Simulation summary

At the r²SCAN+rVV10 level, Nb2Sn in Cmmm, no. 65 shows a N(E) within ~0.2 eV of E_F of 0.533 states/eV per atom. At the PET-OMAD-S (machine-learned potential) level, BaCaZn2Al2 in P-3m1, no. 164 (remark: without LO-TO splitting) shows a highest optical phonon frequency at Γ of 269 1/cm. At the PBEsol level, In5PBi2Sb2 in R3m, no. 160 (using the Ga5PBi2Sb2 cell parameters) shows a N(E) within ~0.2 eV of E_F of 0.073 states/eV per atom. According to HSE06, Y2RuCo3 in R-3m, no. 166 has a ΔE_f of -0.3 eV atom⁻¹. At the rigid-ion Morse (force field) level, 3R-copper aluminum dioxide (+1.5% biaxial (10-10) strain at constant perpendicular cell length) (remark: without LO-TO splitting) shows a highest optical phonon frequency at Γ of 883 1/cm. Measurements on unstrained CuAlO2 (rhombohedral delafossite, R-3m) find a highest zone-centre phonon of 767.2 cm⁻¹ (Raman spectroscopy). According to MACE-MPA-0 (machine-learned potential), Mo3Cu in Immm, no. 71 has a lowest zone-centre optic mode frequency (negative when imaginary) of 99.27 1/cm. At the PBEsol level, CsRb2KF4 in Imm2, no. 44 shows a ΔE_f of -2.6 eV atom⁻¹. According to r²SCAN, Sc3GaAl2N6 in P3m1, no. 156 (remark: without LO-TO splitting) has a highest optical phonon frequency at Γ of 793 1/cm. According to r²SCAN, V2CO in P4/mmm, no. 123 (remark: not the ground state; doubtful) has a N(E) within ~0.2 eV of E_F of 0.594 states/eV per atom, an avg. Fermi velocity v_F of 2.904 10⁵ m/s, a spin polarization near E_F of 35.12 % and a largest atomic spin magnetic moment of 1.859 Bohr magnetons. According to PET-OMat-S (machine-learned potential), ScAgTe2 in P-3m1 has a volume of 27 Å^3/atom. At the HSE06+D3(BJ) level, VCdBr4 in C2/m, no. 12 shows a calculated band gap of 2.9 eV. At the HSE12 level, IrPt in Pm-3m, no. 221 shows a volume of 15 Å^3/atom. At the MACE-MPA-0 (machine-learned potential) level, Hf2NbV5S12 in P1, no. 1 shows a volume of 20 Å^3/atom. At the rSCAN level, BaSrAuAs in F-43m, no. 216 shows a volume of 30 Å^3/atom. According to BEEF-vdW, scheelite-type yttrium vanadate has a volume of 12 Å^3/atom. In experiments on YVO4 (I41/amd), the volume is 13.28 Å³/atom (diffraction). According to r²SCAN, CdZn3Pb2O8 in R-3m, no. 166 has a volume of 13 Å^3/atom. At the r²SCAN level, ordered PbS0.25Se0.75 in P4/mmm, no. 123 shows a lowest zone-centre optic mode frequency (negative when imaginary) of -43.29 1/cm. At the PET-OMat-S+D3(BJ) (machine-learned potential) level, Hg3ZnS2Te2 in Pmm2, no. 25 (+2.4% biaxial (001) strain at constant perpendicular cell length) (remark: without LO-TO splitting) shows a highest optical phonon frequency at Γ of 232 1/cm. According to PBEsol, SrAl2PtPb in I4mm, no. 107 has a N(E) within ~0.2 eV of E_F of 0.336 states/eV per atom, a G_Hill of 30.90 GPa, a Young's modulus (Voigt–Reuss–Hill average) of 81.09 GPa, a second-order elastic constant C11 of 119.6 GPa, a second-order elastic constant C12 of 28.73 GPa and a second-order elastic constant C13 of 61.43 GPa. At the r²SCAN level, ordered Zr0.75Ti0.25O2 in P-43m, no. 215 shows a lattice parameter a of 5.078 angstrom, a D_calc of 5.702 g/cm^3, an average nearest-neighbor distance of 2.000 angstrom, a shortest O–X distance (X in the first shell) of 1.857 angstrom and a longest O–X distance (X = first-shell neighbor) of 2.102 angstrom. According to PBEsol, NbAuLi in Cmme, no. 67 has a N(E) within ~0.2 eV of E_F of 0.455 states/eV per atom. At the optB86b-vdW level, potassium aurate(III) in C2/m, no. 12 shows a volume of 17 Å^3/atom. In experiments on KAuO2 (Pmmm), the volume is 15.75 Å³/atom (diffraction). At the PET-OMat-S (machine-learned potential) level, ordered GeS0.8Se0.2 in C2/m, no. 12 shows a bulk modulus B_0 of 57 GPa. According to HSE06, Ta2W2Mo in I4mm, no. 107 has a N(E) within ~0.2 eV of E_F of 0.462 states/eV per atom, a G_Hill of 100.8 GPa, a Young's modulus (Voigt–Reuss–Hill average) of 268.9 GPa, a second-order elastic constant C11 of 456.6 GPa, a second-order elastic constant C12 of 181.6 GPa and a second-order elastic constant C13 of 175.9 GPa. At the optPBE-vdW level, Zr2Zn2GaGe in P-6m2, no. 187 shows a volume of 18 Å^3/atom. According to HISS, HgMg4Se2Te3 in R3m, no. 160 has a CBM effective mass of 0.16 mₑ. At the r²SCAN+D3(BJ) level, Mg4Pd3In in P4/mmm, no. 123 shows a ΔE_f of -0.6 eV atom⁻¹. At the PBEsol level, HfPtCu2 in P4/mmm, no. 123 shows a volume of 15 Å^3/atom. According to r²SCAN+rVV10, PbHg5S2Te4 in P3m1, no. 156 has a ΔE_f of -0.1 eV atom⁻¹. At the HSE06 level, Ba2C3 in Pnnm, no. 58 shows a calculated band gap of 1.3 eV. According to PBEsol, diphosphorus triselenide in P21/m, no. 11 has a volume of 22 Å^3/atom. According to BEEF-vdW, Cu2CdSnSe3Te in Cm, no. 8 (under biaxial strain of -0.5% in the (010) plane) has a volume of 27 Å^3/atom.